Calculated properties

Task: estimate the DFT (LDA) result for BaMnAsBi in I4/mmm (remark: doubtful: it includes the strain energy of another functional's geometry).
Answer: formation energy -0.53 eV atom⁻¹

Task: estimate the DFT-r2SCAN result for rutile MgF2 (ε_biax = +1.5% in the (001) plane).
Answer: calculated smallest direct gap 7.685 eV
As measured, unstrained MgF2 (P42/mnm) has a band gap of 12.2 eV.

Q: What does GW (G0W0@LDA) give for AlBaSiH in P3m1, no. 156 (ε_biax = -1.6% in the (0001) plane)?
A: The calculated smallest direct gap is 1.490 eV.

Q: What does DFT-PBEsol give for SbGaNP in Pm, no. 6 (-0.75% [001] uniaxial strain)?
A: The cell parameter a is 6.000 Å, the b-axis lattice constant is 3.553 Å, the c-axis length is 6.948 Å, the theoretical density is 5.315 g/cm3, the mean NN distance is 2.123 Å and the smallest first-neighbour distance of nitrogen is 1.870 Å.

Q: What does DFT-PBE give for hcp Ti (ε_biax = +1.6% in the (0001) plane)?
A: The average volume per atom is 17.8 Å^3/atom.
As measured, unstrained Ti (P63/mmc) has a volume of 17.64 Å³/atom (diffraction).

Q: What does PET-OMAD-S (machine-learned potential) give for scandium aluminum nitride (ScAlN2) in P4/mmm, no. 123 (lattice fixed to that of ScGaN2)?
A: The G_H is 150.8 GPa, the E_VRH is 355.6 GPa, the elastic constant C11 is 429.7 GPa, the elastic constant C12 is 15.14 GPa, the elastic constant C13 is 115.3 GPa and the elastic constant C33 is 312.5 GPa.

Q: What does DFT-HSE06 give for indium aluminum oxide (In3AlO6) in Cm, no. 8?
A: The calculated smallest direct gap is 3.395 eV.

Task: estimate the mBJ result for Ca2OCl2 in Cmmm, no. 65.
Answer: calculated bandgap 4.78 eV

Task: estimate the DFT-PBEsol result for ZnCd2S2Se in I-4m2, no. 119 (ε_biax = +1% in the (001) plane).
Answer: average volume per atom 24.0 Å^3/atom

Q: What does PET-MAD-S 1.6 (machine-learned potential) give for Sr4ZrTi3O12 in Pmmm (at 4 GPa)?
A: The average volume per atom is 12.2 Å^3/atom.

Task: estimate the DFT-r2SCAN result for gallium scandium oxide (GaScO3) in R3m, no. 160 (lattice fixed to that of GaAlO3).
Answer: electron effective mass m* 0.67 mₑ

Task: estimate the DFT-PBE result for Pb5SSe4 in Immm (+2.4% uniaxial strain along [001]).
Answer: harmonic mean of the directional hole effective masses 0.141 mₑ, strain energy per atom 2.873 meV/atom and longitudinal stress in uniaxial tension (+) or compression (−) 1.315 GPa